Computed values

orthorhombic B18OsRe5ScTi14 (space group Amm2, #38) | PBEsol | volume: 10.4 Å³ per atom
NiTi2Te4 (space group C2/m) | r2SCAN | volume: 23.3 Å³ per atom
Ta3AlC2 (space group P63/mmc) | r2SCAN | volume: 13.2 Å³ per atom [experimental value: volume = 13.32 Å³/atom (293 K, diffraction)]
CrB-type HfAl (space group Cmcm) | r2SCAN | volume: 18.8 Å³ per atom
NaSc6Bi3 (space group P4mm) | r2SCAN+rVV10 | volume: 24.3 Å³ per atom
Hf6BTe2 (space group P-62m) | r2SCAN | volume: 19.6 Å³ per atom
PbHg3CdZn4Sn3O16 (space group P1), no spin | r2SCAN | volume: 13.2 Å³ per atom
rhombohedral TeO3 (tellurium trioxide) (space group R32, #155) | r2SCAN+rVV10 | volume: 11.0 Å³ per atom [experimental value: TeO3 (R-3c): volume = 11.27 Å³/atom (diffraction)]
tetragonal ReSiZr (space group P4122, #91) | r2SCAN | volume: 16.2 Å³ per atom
NdPtAl (space group Pnma) | r2SCAN | volume: 20.9 Å³ per atom
cubic MnN4V3 (space group Pm-3m, #221) | r2SCAN | volume: 9.0 Å³ per atom
TiTa3V3Cr5 (space group Pm) | r2SCAN | volume: 14.0 Å³ per atom